First-principles data

Compound  Space group  Case  measured  Method  Result
Heusler SnCo2Ti  Fm-3m  -  saturation moment per atom = 0.49 μB  WC  net magnetization 0.47 μ_B/atom
TaZrSiGe3  Pmm2  superlattice period 2 + 2  -  r2SCAN meta-GGA  density of states within about 0.4 eV of the Fermi energy 0.475 states/eV per atom
Ru4SiGe  Pmc2_1  superlattice period 1 + 1  -  DFT (PBEsol)  transverse elastic wave velocity in the polycrystal 3.182 km s⁻¹; Debye temperature ΘD from the average sound velocity 449.0 K
AlZnAu2Sc4  R-3m  -  -  HSE06 hybrid DFT  volume 19.4 Å³ per atom